Computed values

In the lab, unstrained CdO (Fm-3m) shows a volume of 12.95 Å³/atom (diffraction). With DFT (PBEsol), we obtain for rock salt CdO (biaxially strained by +1.5% in the (111) plane) a volume of 13 Å³ per atom.

In experiments on unstrained BrNa (NaCl structure, Fm-3m), the band gap is 7.5 eV. Calculations on NaCl-type BrNa (uniaxial [001] strain of +2%, laterally clamped) with HSE06@PBE yield a calculated band gap of 5.2 eV.